Simulation summary

rhombohedral Hg₂AsI (R3m) (-0.8% (0001) biaxial strain) was studied in DFT (PBEsol), where its lattice strain Δd/d_0 of the (0001) planes equals 0.475 %. tetragonal BaPbHf₂O₆ (P4/mmm) (external pressure of 10 GPa) was studied in HSE06@PBE, where its calculated min. direct gap equals 5.043 eV. orthorhombic Ti₃W₂VN₆ (Amm2) was studied in DFT (PBE), where its E_form equals -1.0 eV/atom. Within DFT (r2SCAN), hexagonal IrRhAg₆ (P-6m2) is found to have a calculated energy gap of 0.0 eV. Within PET-MAD-S 1.6 (machine-learned potential), hexagonal Hf₂VNbN₄ (P-6m2) (remark: without LO-TO splitting) is found to have a maximum zone-center phonon frequency (no LO-TO splitting) of 698 cm^-1. orthorhombic WTiO₄ (Cmmm) was studied in DFT (PBE), where its mean density of states in a window of roughly ±0.2 eV centred on E_F equals 0.639 states/eV per atom. Within PBEsol+D3(BJ), tetragonal LiInO₂ (external pressure of 10 GPa) is found to have an atomic volume of 10 Å³/atom. Within DFT (PBE), an isolated sheet of In₂GaS₃ is found to have a valence band maximum below the vacuum level of 6.2 eV. trigonal Te (P3121) (at 6 GPa) was studied in PBE+D3(BJ) (remark: without LO-TO splitting), where its maximum zone-center phonon frequency (no LO-TO splitting) equals 132 cm^-1. Experimentally, Te (trigonal, P3121) at ambient pressure has a highest zone-centre phonon of 140 cm⁻¹ (300 K, Raman scattering). orthorhombic ordered Mg₀.₂₅Cd₀.₇₅O (Pmm2) (external pressure of 10 GPa) was studied in DFT (PBE), where its atomic volume equals 12 Å³/atom. Within DFT (PBE), Ti4Co7Ge6 (Im-3m) (at 4.5 GPa) is found to have an a of 7.596 angstrom, a volumetric mass density of 7.880 g/cm3, an average nearest-neighbor distance of 2.446 angstrom, a shortest Co–neighbor distance in the first coordination shell of 2.371 angstrom, a longest Co–X distance (X = first-shell neighbor) of 2.375 angstrom and a ΔV/V_0 of -2.413 %. Within DFT (PBEsol), VNbO4 (P-4m2) (on the lattice of ScNbO4) is found to have a total magnetic moment per atom of 0.3 μB/atom. wurtzite ZnO (P63mc) (+1.5% uniaxial strain along [11-20], other dimensions held) was studied in PET-OMat-S+D3(BJ) (machine-learned potential), where its total energy per atom referenced to zero strain equals 1.584 meV/atom and its uniaxial normal stress (compression negative) equals 2.728 GPa. Within DFT (PBE), rhombohedral TaNb₂V₂N₅ (R3m) (external pressure of 2 GPa) is found to have an atomic volume of 10 Å³/atom. hexagonal CdTe (P6₃/mmc) was studied in DFT (PBEsol), where its volumetric mass density equals 7.274 g/cm3, its average nearest-neighbor distance equals 3.014 angstrom, its a equals 4.246 angstrom, its unit-cell parameter c equals 7.018 angstrom and its mean Cd-site bond distance (CN = 8) equals 3.138 angstrom. As measured, CdTe (cubic, F-43m) has a density of 5.87 g/cm³ (300 K). trigonal Zr₃Nb₃C₄ (P3m1) was studied in DFT (r2SCAN), where its volumetric mass density equals 6.848 g/cm3, its average nearest-neighbor distance equals 2.218 angstrom, its a equals 3.247 angstrom, its unit-cell parameter c equals 15.94 angstrom and its average distance from the Zr site to its first coordination shell equals 2.341 angstrom. orthorhombic CrVO₃F₂ (Cmcm) was studied in PBE+U, where its total magnetic moment per atom equals 0.4 μB/atom. Within DFT-LDA, tetragonal PbCd₄S₅ (I4/mmm) is found to have a calculated energy gap of 0.0 eV. tetragonal Y₂Ti₂O₃S₃ (P-4m2) (external pressure of 2.5 GPa) was studied in MACE-MPA-0 (machine-learned potential), where its atomic volume equals 17 Å³/atom. tetragonal SrN₂ (I4/mmm) was studied in DFT (PBEsol), where its atomic volume equals 15 Å³/atom. Within DFT (PBE), GaSb is found to have a Vickers hardness (empirical model) of 4.262 GPa, a polycrystalline longitudinal elastic wave velocity v_l of 3.944 km s⁻¹, a polycrystalline transverse sound velocity of 2.308 km s⁻¹ and an elastic-constant Debye temperature T_D of 245.2 K. In the lab, it shows a Knoop hardness of 4.41 GPa, a longitudinal speed of sound of 4.3 km/s, a transverse speed of sound of 2.52 km/s and a Debye temperature of 265 K (bulk value). Within r2SCAN+D3(BJ), monoclinic TaWSSe₃ (Pm) (ε_[100] = -1.5%, uniaxial) is found to have an atomic volume of 21 Å³/atom. Within CHGNet 0.3.0 (machine-learned potential), cubic ordered GaAs₀.₇₅P₀.₂₅ (P-43m) is found to have a modulus of rigidity (Hill average) of 8.77 GPa, a Young's modulus (Voigt–Reuss–Hill average) of 24.93 GPa, an elastic modulus C11 of 61.21 GPa, an elastic modulus C12 of 47.92 GPa, an elastic modulus C44 of 10.57 GPa and a ν_H of 0.421. Within DFT (PBEsol), monoclinic ScVMo₂ (P2/m) (+3% (010) biaxial strain) (remark: without LO-TO splitting) is found to have a maximum zone-center phonon frequency (no LO-TO splitting) of 283 cm^-1. Within DFT-LDA, orthorhombic Ti₃VSi₈ (C222) (-1% (001) biaxial strain) is found to have a mean density of states in a window of roughly ±0.4 eV centred on E_F of 0.299 states/eV per atom. thorianite (ThO₂) was studied in LAK, where its calculated energy gap equals 5.0 eV. In the lab, it shows a band gap of 6.0 eV (fluorite). Within DFT (PBE), cubic GaY₃N₄ (P-43m) is found to have an electron effective mass of 0.26 m0. trigonal Sn₂CGe (P3m1) was studied in rev-vdW-DF2, where its atomic volume equals 22 Å³/atom. orthorhombic PbZrO₃ (Amm2) was studied in SevenNet-0 (machine-learned potential), where its ΔE relative to Pm-3m equals -51.10 meV/atom. Within DFT (PBEsol), cubic La₃YAl₄O₁₂ (Im-3m) (external pressure of 12 GPa) (remark: without LO-TO splitting) is found to have a maximum zone-center phonon frequency (no LO-TO splitting) of 819 cm^-1. Within DFT (PBE), Y4FeGa6Ge6 (Im-3m) is found to have a total magnetic moment per atom of 0.0 μB/atom. orthorhombic Ta₂W₃ (Fmmm) (ε_[100] = -2%, uniaxial) was studied in DFT (PBEsol), where its a equals 3.116 angstrom, its lattice constant b equals 4.585 angstrom, its unit-cell parameter c equals 22.76 angstrom, its volumetric mass density equals 18.66 g/cm3, its average nearest-neighbor distance equals 2.725 angstrom and its shortest Ta–neighbor distance in the first coordination shell equals 2.767 angstrom.